Calculated properties

Formula & Space group & System & Theory & Remark & Result & expt. \\
\hline
MgSnO$_2$ & Imma, no. 74 & - & SevenNet-0+D3(BJ) (machine-learned potential) & - & formation enthalpy -1.83 eV per atom & - \\
cubic perovskite barium stannate & - & - & CHGNet 0.3.0 (machine-learned potential) & - & G$_{VRH}$ 53.77 GPa; Young's modulus E in the Hill approximation 140.2 GPa; C$_{11}$ 209.4 GPa; C$_{12}$ 74.24 GPa; C$_{44}$ 46.13 GPa; isotropic Poisson ratio (VRH) 0.304 & shear modulus = 99.9 GPa (cubic, ceramic, 298 K, about 95% dense), Young's modulus = 244 GPa (cubic, ceramic, 298 K, about 95% dense), Poisson's ratio = 0.22 (ceramic, 298 K, 95% dense, derived from measured E and G) \\
InAuS$_3$ & Cc, no. 9 & -1.5% biaxial strain in the (001) plane & HSE06@PBE & - & theoretical E$_g$ 2.01 eV & - \\
ZrSi$_2$O$_6$ & C2, no. 5 & +2% uniaxial strain along [100] & PBE & - & electron effective mass 0.71 m0 & - \\
fluorite ceria & - & +1.5% shear strain between [110] and [001] & PBE & - & theoretical lowest direct band-gap energy E$_{dir}$ 1.936 eV & unstrained CeO2 (cubic fluorite, Fm-3m): smallest direct gap = 3.27 eV (powder, UV-vis absorption) \\
LiMgF$_3$ & Cmcm, no. 63 & - & PBE & - & electron effective mass 0.61 m0 & - \\
ordered Na$_{0.75}$Li$_{0.25}$NbO$_3$ & C2, no. 5 & +0.75% biaxial strain in the (001) plane & PBEsol & - & theoretical E$_g$ 3.71 eV & - \\
CaPb3I8 & - & sheet, +0.75% biaxial strain in its plane & PBE & - & average nearest-neighbour interatomic distance 3.219 Å; z$_{max}$ − z$_{min}$ of the atomic positions 3.703 Å; min. Pb–1NN distance 3.278 Å; largest Pb–ligand distance in the first coordination shell 3.279 Å & - \\
Co$_3$NiSi$_8$ & Cmmm, no. 65 & +2% uniaxial strain along [100] & PBE & - & volume 13.0 Å^3/atom & - \\
Ni$_5$CuAl$_6$ & Cmmm, no. 65 & - & MACE-MPA-0 (machine-learned potential) & without LO-TO splitting & ω$_{max}$(Γ) 344 cm^-1 & - \\
Al$_3$B$_5$N$_8$ & Pmm2, no. 25 & - & rev-vdW-DF2 & - & largest Al–ligand distance in the first coordination shell 1.882 Å & - \\
Ge3Si5 & Amm2 & +1.5% biaxial strain in the (001) plane & GW (G₀W₀@PBE) & - & theoretical E$_g$ 0.72 eV & - \\
ordered PbZr$_{0.5}$Hf$_{0.5}$O$_3$ & R3m, no. 160 & - & PBE & - & mass per unit volume 8.735 g/cc; average nearest-neighbour interatomic distance 2.126 Å; a-axis length 5.906 Å; lattice parameter c 14.73 Å; mean distance d$_{avg}$ of the 6 nearest atoms from the Hf site 2.102 Å & - \\
Ti₂N₂ClBr & - & isolated sheet & PBE & - & average nearest-neighbour interatomic distance 2.247 Å; z$_{max}$ − z$_{min}$ of the atomic positions 6.098 Å; a-axis length 3.430 Å; mean distance d$_{avg}$ of the 4 nearest atoms from the Ti site 2.020 Å & - \\
BaSc$_2$TiO$_6$ & R32, no. 155 & at 5 GPa & PBE & - & volumetric strain -4.463 % & - \\
Sc$_2$Si$_2$O$_7$ (scandium disilicate) & P2$_1$/m, no. 11 & on the lattice of Y2Si2O7 & vdW-DF-cx & - & theoretical lowest direct band-gap energy E$_{dir}$ 4.130 eV & - \\